Q: What does r²SCAN+rVV10 give for Au2ZnI4 in I4_1/a?
A: The volume is 36 Å³/atom.

Q: What does r²SCAN+rVV10 give for yttrium oxyhydroxide in Pnma?
A: The volume is 11 Å³/atom.

Task: estimate the r²SCAN+rVV10 result for BiMg2I in I-42d.
Answer: volume 37 Å³/atom

Q: What does r2SCAN meta-GGA give for Ag5CuPd2 in P4/mmm?
A: The volume is 16 Å³/atom.

Experiment gives PdBa2F6 (Cmce) a volume of 18.02 Å³/atom (diffraction).
Task: estimate the r²SCAN+rVV10 result for PdBa2F6 in Cmce.
Answer: volume 16 Å³/atom

Measurements on Ag3SI (R3) find a volume of 23.06 Å³/atom (diffraction).
Q: What does r²SCAN+rVV10 give for silver sulfide iodide in R3?
A: The volume is 23 Å³/atom.

Experiment gives RhZr (Pm-3m) a volume of 17.24 Å³/atom (diffraction).
Task: estimate the r²SCAN+rVV10 result for RhZr in Pm-3m.
Answer: volume 17 Å³/atom

Experimentally, BeSiN2 (Pna21) has a volume of 8.36 Å³/atom (diffraction).
Task: estimate the HSE06 hybrid DFT result for wurtzite-derived beryllium silicon nitride.
Answer: volume 8 Å³/atom

Task: estimate the r2SCAN meta-GGA result for PtAc2 in Fd-3m.
Answer: volume 40 Å³/atom

Q: What does r2SCAN meta-GGA give for Sn3Nb2Ti3 in P6_3/mcm?
A: The volume is 20 Å³/atom.

Task: estimate the r2SCAN meta-GGA result for Cu2GdLiP2 in P-3m1.
Answer: volume 15 Å³/atom

Task: estimate the r²SCAN+rVV10 result for potassium hexachlorohafnate in P2_1/c.
Answer: volume 27 Å³/atom

Experiment gives CdF2 (Fm-3m) a volume of 13.03 Å³/atom (diffraction).
Q: What does r²SCAN+rVV10 give for cadmium fluoride in P-3m1?
A: The volume is 14 Å³/atom.

Q: What does r2SCAN meta-GGA give for PtAcSb in F-43m?
A: The volume is 29 Å³/atom.

When MgMo2O7 (P21/c) is measured, the volume is 15.68 Å³/atom (diffraction).
Task: estimate the r2SCAN meta-GGA result for magnesium dimolybdate in P2_1/c.
Answer: volume 16 Å³/atom

In the lab, LaN (Fm-3m) shows a volume of 18.62 Å³/atom (diffraction).
Q: What does r2SCAN meta-GGA give for wurtzite lanthanum nitride in P6_3mc?
A: The volume is 22 Å³/atom.